Calculated properties

nickel tungstate (P2/c) by r²SCAN0 -> a 4.592 Å, unit-cell edge length b 5.643 Å, c-axis length 4.878 Å, β angle 89.91 °; vs observed: a = 4.599, b = 5.664 Å (monoclinic wolframite, 300 K, powder XRD, on the paper's own axes)
half-Heusler lithium zinc phosphide by vdW-DF3-opt2 -> a 5.709 Å; vs observed: a = 5.76 Å
L12-ordered CoPt3 by PBE+D3 -> a 3.843 Å; vs observed: a = 3.831 Å (ordered Cu3Au type)
BaHgS2 (Pmc21) by AM05 -> a 4.220 Å, unit-cell edge length b 14.327 Å, c-axis length 7.325 Å; vs observed: a = 4.217, b = 14.409, c = 7.335 Å (296 K, diffraction, on the paper's own axes)
tetragonal CsAuI3 perovskite by PBE0 -> a 8.471 Å, c-axis length 12.471 Å; vs observed: a = 8.285, c = 12.085 Å (tetragonal distorted perovskite, single crystal, 298 K, single-crystal X-ray diffraction)
vanadium aluminum carbide MAX phase (P6_3/mmc) by r²SCAN-L -> a 2.889 Å, c-axis length 13.105 Å; vs observed: a = 2.913, c = 13.14 Å (H phase (Cr2AlC type))
CsSmCdSe3 (Cmcm) by MS2 -> a 4.309 Å, unit-cell edge length b 16.126 Å, c-axis length 11.198 Å; vs observed: a = 4.3, b = 15.779, c = 11.201 Å (153 K, diffraction, on the paper's own axes)
orthorhombic lead hafnate (Pbam) by PBE+D3 -> a 5.866 Å, unit-cell edge length b 11.761 Å, c-axis length 8.203 Å; vs observed: a = 5.858, b = 11.722, c = 8.225 Å (diffraction, on the paper's own axes)
fangite (Tl3AsS4) by RPBE (remark: it relaxed far from the starting structure) -> a 9.978 Å, unit-cell edge length b 12.371 Å, c-axis length 9.698 Å; vs observed: a = 8.894, b = 10.855, c = 9.079 Å (diffraction, on the paper's own axes)
L12 ZrRh3 (Pm-3m) by rVV10 -> a 3.991 Å; vs observed: a = 3.926 Å (Cu3Au type)
half-Heusler ErPdSb by optB86b-vdW -> a 6.509 Å; vs observed: a = 6.472 Å (single crystal, single-crystal X-ray diffraction)
cubic potassium zinc fluoride by revPBE+D3 -> a 4.128 Å; vs observed: a = 4.05 Å